Computed values

formula & symmetry & case & functional & remark & result & measured \\
\hline
Al₅Ir₂Ti & #139 & - & BEEF-vdW & - & formation enthalpy -0.65 eV per atom & - \\
HfCrF₆ & #139 & ferromagnetic (101) planes stacked antiferromagnetically & HSE06 & - & total magnetic moment per atom 0.00 μB per atom & - \\
Sr2MnF6 & Cmce & - & SevenNet-0 (machine-learned potential) & without LO-TO splitting & maximum zone-center phonon frequency (no LO-TO splitting) 386 1/cm & - \\
VW3 & Immm & -0.8% biaxial strain in the (010) plane & SevenNet-l3i5 (machine-learned potential) & - & atomic volume 15.4 Å³/atom & - \\
InSb & Pmna & +1.5% uniaxial strain along [001] & r2SCAN & - & calculated E_gap 0.00 eV & unstrained InSb (sphalerite, F-43m): band gap = 0.17 eV (300 K, direct) \\
silver aluminum selenide & #115 & - & AM05 & doubtful: it includes the strain energy of another functional's geometry & energy per atom referenced to the I-42d atomic arrangement 30.62 meV/atom & - \\
ZrSr₅BaO₈ & #71 & - & r2SCAN & - & electron effective mass m* 0.61 m₀ & - \\
NaVF3 & Imma & - & PBEsol & - & a 5.628 Å; lattice constant b 7.882 Å; c lattice constant 5.587 Å; volumetric mass density 3.509 g/cm³; mean nearest-neighbour distance 2.104 Å & - \\
HfWO5 & C2/m & -0.5% uniaxial strain along [001] & PET-OMAD-S (machine-learned potential) & - & atomic volume 14.0 Å³/atom & - \\
Nb₆C₅S & #162 & - & PBEsol & - & density of electronic states g(E) within roughly 0.4 eV on either side of the Fermi level 0.458 states/eV per atom & - \\
Al₅Cu₂Ag₂Rh & #8 & - & PET-OMat-S (machine-learned potential) & - & arithmetic mean of the Voigt and Reuss shear moduli 45.65 GPa; VRH-averaged elastic modulus E 119.2 GPa; VRH Poisson's ratio 0.306; longitudinal wave speed cL in a polycrystal 5.160 km s⁻¹; polycrystalline shear wave velocity 2.729 km s⁻¹; Debye temperature from elastic wave velocities 362.5 K & - \\
AlSnGaNi₂ & #10 & - & r2SCAN & - & density of electronic states g(E) within roughly 0.4 eV on either side of the Fermi level 0.235 states/eV per atom & - \\
Ga₅IrU & #123 & +0.5% axial strain in the [100] direction & r2SCAN & - & c lattice constant 6.664 Å; volumetric mass density 10.39 g/cm³; mean nearest-neighbour distance 2.655 Å; d_min(U–first shell) 2.930 Å; first-shell U bond distance (max.) 3.332 Å; strain averaged over the two transverse directions -0.096 % & unstrained Ga5IrU (P4/mmm): a = 4.317, c = 6.745 Å (diffraction) \\
InAl3P3Sb & Pmm2 & - & PET-MAD-S 1.6 (machine-learned potential) & - & arithmetic mean of the Voigt and Reuss shear moduli 35.56 GPa; VRH-averaged elastic modulus E 90.69 GPa; VRH Poisson's ratio 0.275; theoretical Vickers hardness (Hv, empirical model) 5.370 GPa; longitudinal wave speed cL in a polycrystal 5.662 km s⁻¹; polycrystalline shear wave velocity 3.154 km s⁻¹ & - \\
Co2Ni2GeSi & P4mm & - & SevenNet-l3i5 (machine-learned potential) & - & K0 198 GPa & - \\
CoPt7Si2 & I4/mmm & - & LDA & doubtful: it includes the strain energy of another functional's geometry & formation enthalpy -0.42 eV per atom & - \\